Computed values

- ClFeP (Pmn21): DFT (LDA) (remark: doubtful) hole mass (harmonic mean over directions) 3.181 m_e
- IPSn (P3m1): PBE+D3(BJ) density of states within about 0.2 eV of the Fermi level 0.200 states/eV per atom, mean Fermi velocity 4.172 10⁵ m/s
- ordered Cd0.25Zn0.75S (P3m1): DFT (PBEsol) shear modulus (Hill average) 28.07 GPa, Young's modulus (Hill average) 74.59 GPa, elastic constant C11 109.2 GPa, elastic constant C12 54.73 GPa, elastic constant C13 46.90 GPa
- molybdenum disulphide, atomically thin sheet, ε_biax = -1.6% in plane: SevenNet-l3i5 (machine-learned potential) lowest optical phonon at the zone centre (negative if imaginary) 246.7 cm⁻¹
- W2SSe3 (P-6m2), -1% uniaxial strain along [11-20]: PBE+D3(BJ) volume 19.1 Å³ per atom
- Al2AsInP2 (Cm): DFT (r2SCAN) formation energy -0.59 eV per atom
- B1 strontium telluride, -1.2% (111) biaxial strain: GW (G0W0 from PBE) calculated band gap 2.65 eV [measured: unstrained SrTe (Fm-3m): smallest direct gap 3.6 eV (optical spectroscopy)]
- cobalt(II) oxide (R-3m), at the lattice parameters of MnO: DFT (PBE) net magnetic moment 0.00 μB per atom